- MoRhAs (Pnma, No. 62): r²SCAN calculated VBM–CBM gap 0.00 eV
- LiAlC (Pnma, No. 62): HSE ΔEf -0.20 eV per atom
- HgTaS2 (P-6m2, No. 187): r2SCAN+rVV10 atomic volume 21.4 Å^3/atom
- RbYSe2 (R-3m): r2SCAN+rVV10 ΔEf -2.04 eV per atom
- ScV2B6 (P6/mmm): GGA-PBE net magnetic moment μ 0.00 μB per atom
- HfNiGa (P-62m, No. 189): r²SCAN ΔEf -0.67 eV per atom
- Li5GaSe4 (P-42m, No. 111): HSEsol calculated VBM–CBM gap 3.25 eV; vs measured: Li5GaSe4 (monoclinic Li5GaS4-type, P21/m): band gap = 3.2 eV (powder, diffuse reflectance spectroscopy)
- K2CoI4 (P21/m, No. 11): r²SCAN ΔEf -1.11 eV per atom
- Cs2FeO(PO4) (Cc, No. 9): r2SCAN+U energy of the lowest non-ferromagnetic order relative to the ferromagnetic state -192 meV per magnetic atom
- BaCoIO6 (P-31c): r2SCAN+U atomic volume 14.3 Å^3/atom
- Ba4Co2O3(PO4)2 (R-3m, No. 166): r2SCAN+U ΔEf -2.73 eV per atom
- ThRe3C2 (P6/mmm, No. 191): r²SCAN ΔEf 0.17 eV per atom
- manganese diselenide (MnSe2) (Pnnm, No. 58): r²SCAN calculated VBM–CBM gap 0.00 eV
- TlAgSe (Pnma, No. 62): GGA-PBE mass per unit volume 8.53 g/cm^3, energy relative to the most stable decomposition products -3 meV per atom, cohesion energy 2.63 eV per atom; vs measured: density = 8.93 g/cm³ (TiNiSi type, X-ray diffraction)
- VBrCl (P63mc, No. 186): r2SCAN+rVV10 mass per unit volume 3.98 g/cm^3, energy relative to the most stable decomposition products 10 meV per atom, cohesion energy 4.09 eV per atom
- Cs2SnBiAs (C2/m): HSE calculated lowest direct bandgap 1.36 eV